Computed values

In experiments on TiPd3 (Pm-3m), the volume is 13.94 Å³/atom (diffraction).
Task: estimate the self-consistent phonons (a learned potential corrected by PBEsol, on DFT's structure as the potential relaxed it when warm) result for TiPd<sub>3</sub> (I4/mmm) (temperature: 300).
Answer: lowest static phonon frequency in the supercell at 300 K from SCPH with a PBEsol-corrected machine-learning potential 34 cm⁻¹, static frequency of the softest cell-doubling phonon at 300 K (SCPH, PBEsol-corrected potential) 59 cm⁻¹, static frequency of the lowest zone-center optical phonon at 300 K (SCPH, PBEsol-corrected potential) 106 cm⁻¹, anharmonicity measure σ at 300 K including zero-point motion (SCPH, PBEsol-corrected potential) 0.19, atomic volume at 300 K from SCPH with a PBEsol-corrected machine-learning potential 14.63 A^3/atom and SCPH phonon free energy at 300 K using a machine-learned potential corrected to PBEsol -21.3 meV atom⁻¹